Simulation summary

Within r2SCAN, the hexagonal V3C (30-31) surface (P6322) is found to have a surface energy σ of 3.0 J/m^2.
Hg12Be3Se15S (P1) (no spin) was studied in r2SCAN+rVV10, where its ρ equals 7.59 g cm⁻³ and its energy of cohesion equals 2.38 eV per atom.
hexagonal TaHfSc2N4 (P-6m2) was studied in r2SCAN, where its volume per atom equals 11 Å³/atom.
Within an optimally tuned hybrid (PBE-based, with a spin-orbit correction), melilite-type ZnBa2Ge2OS6 is found to have a computed E_g^dir − E_g (optimally tuned hybrid) of 0.00 eV.
Within r2SCAN, TaAu8 (Immm) (no spin) is found to have a volume per atom of 18 Å³/atom.
Within r2SCAN, Fe2Ni5Ga (Cmmm) is found to have a modulus of rigidity of 82 GPa and an E-modulus of 215 GPa.
Within r2SCAN+rVV10, orthorhombic CrPrO3 (Pnma) (remark: 4f moments left out) is found to have a largest local moment of 2.33 μB, a μ_0M_s of 0.00 T and a ferromagnetic stabilization energy relative to the lowest competing magnetic order of -70 meV per magnetic atom. In experiments on CrPrO3 (Pnma), the ordered moment is 2.34 μB (orthorhombic perovskite, for Cr, 10 K, neutron powder diffraction).
Within G0W0 from r2SCAN (with r2SCAN's spin-orbit coupling added), monoclinic Rb2SHI (P21/m) is found to have a computed lowest direct energy gap at the G0W0 level including spin–orbit interaction of 5.97 eV and a computed ΔE_g (direct minus fundamental, SOC-corrected G0W0) of 0.00 eV.